Computed values

When Mn3WO6 (R-3) is calculated with r²SCAN+rVV10 (remark: not the ground state), the maximum atom-resolved spin moment is 4.250 μ_B. Measurements on Mn3WO6 (Ni3TeO6-type, R3) find an ordered moment of 4.4 μB (for Mn, 5 K, neutron powder diffraction).
When TaMo2CrN2 (P4mm) is calculated with hybrid DFT (HSE06) (remark: doubtful), the maximum atom-resolved spin moment is 2.460 μ_B.
We ran r²SCAN+rVV10 on the (100) surface of AgMnO2 (C2/m) (slab thickness = 10.7 Å) (remark: not the ground state) and found that its maximum atom-resolved spin moment is 3.732 μ_B.
We ran PBEsol+SOC on Rb2NaErF6 (Fm-3m) (remark: doubtful) and found that its maximum atom-resolved spin moment is 2.783 μ_B and its maximum on-site orbital magnetic moment (absolute value) is 4.435 μ_B.
When a substitutional oxygen impurity at the fluorine site (O_F) (site 2 of 6) in a sheet of ZnBi2F12 (x_O = 8.33%) is calculated with DFT-PBEsol (remark: doubtful: two programs disagree under PBEsol), the maximum atom-resolved spin moment is 0.779 μ_B.
When K2MnCl4Br2 (I4/mmm) is calculated with optB88-vdW, the maximum atom-resolved spin moment is 2.867 μ_B.
We ran vdW-DF2 on a neutral vacancy on the aluminum sublattice (V_Al) (next to 1 P and 3 Sb) in InAl3P3Sb (R3m) (supercell size: 32 atoms) and found that its maximum atom-resolved spin moment is 0.510 μ_B.
We ran HSE12 on the (100) surface of CsVSSe2 (P-1) (10.9 Å film) and found that its maximum atom-resolved spin moment is 1.655 μ_B.